Within r2SCAN+D4, a neutral As interstitial in Cs2As3 (Fmmm) (supercell size: 30 atoms) is found to have a calculated largest eigenvalue gap in the neighborhood of the Fermi level of 0.239 eV and a calculated occupied-unoccupied gap of 0.239 eV. Neutral antisite Pt on the Br sublattice in Cs2PtCl2Br2 (Pmm2) (supercell size: 28 atoms) was studied in DFT-HSE06, where its calculated largest eigenvalue gap in the neighborhood of the Fermi level equals 1.741 eV, its calculated occupied-unoccupied gap equals 1.741 eV, its total spin moment ms of the cell equals 1 Bohr magnetons and its highest spin moment of any atom equals 0.701 Bohr magnetons. Within vdW-DF-cx, Cl substituting for S in SnSSe (F-43m) (1 in 16) is found to have a calculated largest eigenvalue gap in the neighborhood of the Fermi level of 0.586 eV and a calculated occupied-unoccupied gap of 0.000 eV. Experimentally, SnSSe (alloy, P-3m1) has a band gap of 1.59 eV (nanostructure, diffuse reflectance). A substitutional In impurity at the Cd site (site 2 of 5) in ordered Cd0.625Zn0.375S (P3m1) (1 out of 15) was studied in DFT-r2SCAN, where its calculated largest eigenvalue gap in the neighborhood of the Fermi level equals 1.381 eV and its calculated occupied-unoccupied gap equals 0.000 eV.